Calculated properties

When rutile VO2 (space group P42/mnm) is calculated with DFT-LDA, the N(E) within ~0.2 eV of EF is 0.671 states/eV per atom, the degree of spin polarisation around EF is 43.83 % and the maximum spin magnetic moment on a single atom is 0.833 μ_B.

We ran DFT (PBE) on CsCl-type CoTi (uniaxial strain ε = -1.5% along [111]) (remark: doubtful) and found that its N(E) within ~0.2 eV of EF is 1.428 states/eV per atom, its mean Fermi velocity ⟨vF⟩ is 3.097 10⁵ m/s, its energy difference ΔE with respect to the unstrained lattice is 1.507 meV per atom and its axial stress under uniaxial loading (tensile positive) is -2.487 GPa.

When HfWN2 (space group P-3m1) (+1% biaxial strain in the (10-10) plane, other dimensions held) is calculated with DFT (PBE), the N(E) within ~0.2 eV of EF is 0.215 states/eV per atom and the mean Fermi velocity ⟨vF⟩ is 4.146 10⁵ m/s.

We ran r2SCAN+rVV10 on P4Te3 (space group R-3m, #166) (remark: doubtful) and found that its N(E) within ~0.2 eV of EF is 0.146 states/eV per atom.

When a sheet of V2S2SeTe is calculated with RPBE, the N(E) within ~0.2 eV of EF is 0.383 states/eV per atom, the degree of spin polarisation around EF is -38.89 % and the maximum spin magnetic moment on a single atom is 0.819 μ_B.

We ran DFT (PBE) on perovskite CMgNi3 (at p = 9 GPa) and found that its N(E) within ~0.2 eV of EF is 0.856 states/eV per atom, its Drude plasma energy ħω_p averaged over directions is 3.401 eV and its ρ0λ averaged over transport directions is 11.00 10⁻¹⁶ Ω m². In the lab, CMgNi3 (Pm-3m) at ambient pressure shows a plasma energy of 2.11 eV (polycrystal, 300 K, Drude-Lorentz fit to infrared conductivity).

We ran SCAN on hexagonal InNi2 (at p = 6 GPa) (remark: doubtful: the average over energy may be far from the value at the Fermi level itself, and can even change the other way) and found that its N(E) within ~0.2 eV of EF is 0.592 states/eV per atom.

When Si6Ta2Ti (space group C222, #21) is calculated with DFT (PBEsol), the N(E) within ~0.2 eV of EF is 0.243 states/eV per atom.

We ran DFT (PBEsol) on BaSrZrNbO6 (space group F-43m) and found that its N(E) within ~0.2 eV of EF is 0.203 states/eV per atom.

When Ag3Hg3Sn2 (space group Pmm2, #25) is calculated with r2SCAN+rVV10, the N(E) within ~0.2 eV of EF is 0.307 states/eV per atom.

We ran DFT (PBEsol) on AuNiO2 (space group P-4m2, #115) and found that its N(E) within ~0.2 eV of EF is 0.644 states/eV per atom.

We ran MS2 on CrB-type YSi (space group Cmcm) (+2.4% biaxial strain in the (100) plane, other dimensions held) and found that its N(E) within ~0.2 eV of EF is 0.522 states/eV per atom and its mean Fermi velocity ⟨vF⟩ is 4.488 10⁵ m/s.

We ran DFT (PBE) on HfZr3N4 (space group C2/m) (-3% uniaxial strain along [100], other dimensions held) and found that its N(E) within ~0.2 eV of EF is 0.316 states/eV per atom, its energy difference ΔE with respect to the unstrained lattice is 15.20 meV per atom and its axial stress under uniaxial loading (tensile positive) is -13.58 GPa.

We ran DFT-LDA on ZrNi2 (space group Fd-3m) and found that its N(E) within ~0.2 eV of EF is 1.042 states/eV per atom.

We ran r2SCAN meta-GGA on hexagonal NiTe (remark: doubtful) and found that its N(E) within ~0.2 eV of EF is 0.548 states/eV per atom.

When InSi (space group I-4m2, #119) is calculated with DFT (PBE), the N(E) within ~0.2 eV of EF is 0.483 states/eV per atom and the mean Fermi velocity ⟨vF⟩ is 10.29 10⁵ m/s.